Computed values

1. rutile TiO<sub>2</sub>, ε_[100] = -1%, uniaxial: rigid-ion Morse (force field) volume 10.4 Å³/atom; vs experiment: unstrained TiO2 (P42/mnm): volume 10.39 Å³/atom (diffraction)
2. strontium tin titanium oxide Sr<sub>2</sub>SnTiO<sub>6</sub> (I4/m), (100) plane strained biaxially by -0.5%: LDA energy relative to the unstrained cell 0.695 meV/atom, mean in-plane stress, positive in tension -1.844 GPa
3. MnPtTe2 (P-3m1): PBE density 9.411 g/cm³, mean distance to the nearest neighbour 2.832 Å, lattice constant a 4.268 Å, lattice constant c 5.651 Å, mean distance from the Mn site to its 8 nearest neighbours 2.835 Å
4. WSeTe, free-standing 2D crystal, biaxial in-plane strain ε = +1.2%: rev-vdW-DF2 (remark: without LO-TO splitting) top optical phonon 270 cm-1
5. Ga2AlPAs2 (P3m1): r2SCAN calculated band gap 1.56 eV
6. rhombohedral perovskite KNbO<sub>3</sub>, at 2 GPa: PW91 volume 13.1 Å³/atom; vs experiment: KNbO3 (P4mm) at ambient pressure: volume 12.98 Å³/atom (diffraction)
7. Ta3NbC2N2 (P3m1), +1% uniaxial strain along [0001]: PET-OMat-S (machine-learned potential) volume 13.8 Å³/atom
8. Hf4SnO10 (C2/m): MACE-MPA-0 (machine-learned potential) energy of formation -3.24 eV/atom
9. ZnGeO2 (Cm), on the lattice of SnGeO2: rev-vdW-DF2 mean electron mass 0.18 m_e
10. ordered Zr<sub>0.5</sub>Ti<sub>0.5</sub>SeTe, free-standing 2D crystal, biaxial in-plane strain ε = +0.75%: PBE mean distance to the nearest neighbour 2.675 Å, height between the outermost atoms 3.360 Å, shortest distance from Ti to its first shell of neighbours 2.577 Å, longest distance from Ti to its first shell of neighbours 2.832 Å
11. Ti<sub>4</sub>Co<sub>5</sub>Ni intermetallic (P4/mmm), (110) plane strained biaxially by +1%: PBE net moment 0.20 μB/atom
12. ordered HfSnTe0.5S1.5Se2, nanosheet: rSCAN calculated smallest direct gap 0.309 eV
13. VPtTe4 (P2/m): PBE+D3(BJ) lattice constant a 5.646 Å, lattice constant b 3.834 Å, lattice constant c 6.849 Å, density 8.472 g/cm³, mean distance to the nearest neighbour 2.694 Å, β of the conventional cell 90.88 °
14. hafnium molybdenum nitride HfMoN<sub>2</sub> (P-3m1), (10-10) plane strained biaxially by -0.8%: PBE (remark: doubtful: the k-mesh, or the interpolation on it, may be too coarse) density of states within about 0.2 eV of the Fermi level 0.288 states/eV per atom, mean Fermi velocity 3.427 10⁵ m/s
15. tantalum niobium vanadium nitride Ta<sub>3</sub>Nb<sub>2</sub>VN<sub>6</sub> (P3), (0001) plane strained biaxially by +1.2%: r2SCAN+SOC calculated band gap 0.00 eV
16. NiCuSn<sub>2</sub> intermetallic (Pnnm): PBE calculated band gap 0.00 eV